Computed values

Task: estimate the GGA-PBE result for tetragonal La2FeAlO6 in P4/mmm (remark: doubtful).
Answer: largest spin moment on one atom 2.063 μB

Q: What does GGA-PBEsol give for trigonal TaMo2N3 in P-3m1 (under an applied pressure of 6 GPa)?
A: The volume is 10.0 Å³ per atom.

Q: What does GGA-PBEsol give for rock-salt zinc telluride in Fm-3m?
A: The elastic constant C44 is 17.80 GPa, the Poisson's ratio (Hill average) is 0.339, the longitudinal speed of sound in a polycrystal is 3.676 km/s, the transverse speed of sound in a polycrystal is 1.813 km/s and the elastic Debye temperature is 214.3 K.
Experimentally, ZnTe (F-43m) has a Poisson's ratio of 0.31, a longitudinal speed of sound of 3.8 km/s (298 K) and a Debye temperature of 225 K (from low-temperature elastic constants, on a single crystal).

Q: What does GGA-PBEsol give for Mg2CdZnS4 in C2/m?
A: The mean distance from the S site to its 6 nearest neighbours is 2.605 Å.

Task: estimate the GGA-PBEsol result for InAl3PAs3 in Pm (-1.6% uniaxial strain along [001]).
Answer: volume 23.3 Å³ per atom

Task: estimate the r²SCAN result for WAl5 in P6322.
Answer: lattice constant a 4.865 Å, lattice constant c 8.825 Å, density 5.852 g/cm³, mean distance to the nearest neighbour 2.736 Å, shortest distance from Al to its first shell of neighbours 2.733 Å and longest distance from Al to its first shell of neighbours 2.839 Å
Measurements on WAl5 (P63) find a density of 5.742 g/cm³ (X-ray).

Task: estimate the revPBE+D3(BJ) result for trigonal Al3InN2As2 in P3m1 (P3m1 atomic arrangement with 33% mixed pairs).
Answer: density of states within about 0.4 eV of the Fermi level 0.094 states/eV per atom

Q: What does GGA-PBEsol give for rhombohedral magnesium germanium nitride in R3m (biaxial ε_∥ = +1.5%, (0001) plane)?
A: The energy relative to the unstrained cell is 5.195 meV/atom and the mean in-plane stress, positive in tension is 4.658 GPa.

Q: What does GGA-PBE give for Co2PtPdSi2 in P-4m2 (+3% uniaxial strain along [001])?
A: The mean transverse strain is -0.737 %.

Q: What does GGA-PBE give for tetragonal ordered Si0.75Sn0.25 in P-4m2?
A: The elastic constant C33 is 117.7 GPa, the elastic constant C44 is 56.25 GPa, the Poisson's ratio (Hill average) is 0.226, the Vickers hardness (empirical estimate) is 7.093 GPa, the longitudinal speed of sound in a polycrystal is 6.129 km/s and the transverse speed of sound in a polycrystal is 3.647 km/s.

Q: What does GGA-PBE give for hexagonal TaPbSe2 in P-6m2 (under an applied pressure of 4 GPa)?
A: The volume is 23.6 Å³ per atom.
Experiment gives TaPbSe2 (P-6m2) at ambient pressure a volume of 23.96 Å³/atom (diffraction).

Q: What does SevenNet-0 (machine-learned potential) give for Si3CO8 in C2?
A: The bulk modulus is 30 GPa.

Task: estimate the LDA result for orthorhombic Hf3SnO8 in Pmm2.
Answer: computed band gap 2.81 eV

Q: What does GGA-PBE give for orthorhombic aluminium orthovanadate in Cmmm (remark: doubtful: the gap is so narrow that the bands may be inverted)?
A: The electron effective mass is 0.83 electron masses.

Task: estimate the GGA-PBEsol result for orthorhombic nickel monosilicide in Pmmn (-3% [001] uniaxial strain).
Answer: lowest optical phonon at the zone centre (negative if imaginary) 185.6 cm⁻¹

Task: estimate the GGA-PBE result for SrCuOSe in Cmcm.
Answer: volume 21.2 Å³ per atom

Task: estimate the LDA result for orthorhombic NbMoAs2 in Pmm2 (biaxial ε_∥ = +3%, (010) plane).
Answer: density of states within about 0.2 eV of the Fermi level 0.463 states/eV per atom and mean Fermi velocity 3.400 10⁵ m/s

Q: What does GGA-PBE give for orthorhombic Tb2Mn3Zn9 in Cmcm?
A: The volume is 17.0 Å³ per atom.

Q: What does HSE give for chalcopyrite magnesium silicon nitride in I-42d (+1.6% [001] uniaxial strain) (remark: doubtful: it includes the strain energy of another functional's geometry)?
A: The energy relative to the unstrained cell is 1.975 meV/atom.

Q: What does GGA-PBEsol give for orthorhombic TiWAs2 in Imm2 (+1% biaxial (010) strain at constant perpendicular cell length)?
A: The mean distance to the nearest neighbour is 2.552 Å, the shortest distance from As to its first shell of neighbours is 2.543 Å and the longest distance from As to its first shell of neighbours is 2.593 Å.

Task: estimate the GGA-PBEsol result for Ge3Si3N8 in C2 (+1.5% biaxial strain in the (100) plane).
Answer: lattice constant a 9.363 Å, lattice constant b 6.740 Å, lattice constant c 6.678 Å, density 4.649 g/cm³, mean distance to the nearest neighbour 1.772 Å and shortest distance from Ge to its first shell of neighbours 1.842 Å

Q: What does LDA give for triclinic CaZrC4 in P-1 (biaxial ε_∥ = +1.2%, (001) plane)?
A: The density of states at the Fermi level is 0.255 states/eV per atom.

Q: What does rigid-ion Morse (force field) give for orthorhombic barium metatitanate in Amm2 (biaxial ε_∥ = -2.4%, (100) plane) (remark: doubtful; without LO-TO splitting)?
A: The highest zone-center phonon is 676 cm⁻¹.
In the lab, unstrained BaTiO3 (Amm2) shows a highest zone-centre phonon of 532 cm⁻¹ (Raman scattering).

Task: estimate the PBE+D4 result for CaIn2AsP in P63mc.
Answer: formation energy -0.57 eV per atom

Task: estimate the GGA-PBEsol result for orthorhombic Pb6Sn2Se3Te5 in Amm2 (biaxial ε_∥ = -0.5%, (001) plane).
Answer: lattice constant a 4.420 Å, lattice constant b 8.838 Å, lattice constant c 25.11 Å, density 7.975 g/cm³, mean distance to the nearest neighbour 3.071 Å and shortest distance from Se to its first shell of neighbours 2.993 Å

Task: estimate the GGA-PBEsol result for hexagonal Co3Au3Sn2 in P-6m2.
Answer: formation energy 0.17 eV per atom

Task: estimate the r²SCAN result for C in Cmcm.
Answer: lowest optical phonon at the zone centre (negative if imaginary) 238.6 cm⁻¹, mean electronic relative permittivity 5.472 and long-wavelength refractive index (mean over directions) 2.339
Experimentally, C (diamond, Fd-3m) has a refractive index of 2.42 (average index). Experimentally, C (phase not stated) has an electronic permittivity of 5.5.

Task: estimate the PET-MAD-S 1.6 (machine-learned potential) result for orthorhombic TiTaAl4 in Amm2.
Answer: formation energy -0.39 eV per atom

Task: estimate the optB88-vdW result for tetragonal CaCdBiF in P4/nmm.
Answer: volume 22.6 Å³ per atom

Task: estimate the GGA-PBEsol result for orthorhombic ordered ZnS0.25Se0.75 in Pmm2 (remark: doubtful: it includes the strain energy of another functional's geometry).
Answer: formation energy -0.37 eV per atom

Q: What does EAM (force field) give for L12 Pd3Au (biaxial ε_∥ = -2%, (110) plane)?
A: The energy relative to the unstrained cell is 8.642 meV/atom and the mean in-plane stress, positive in tension is -4.502 GPa.

Q: What does optB88-vdW give for wurtzite magnesium telluride (biaxial ε_∥ = -0.75%, (0001) plane)?
A: The hole mass (harmonic mean over directions) is 0.498 m_e, the energy relative to the unstrained cell is 0.862 meV/atom and the mean in-plane stress, positive in tension is -0.492 GPa.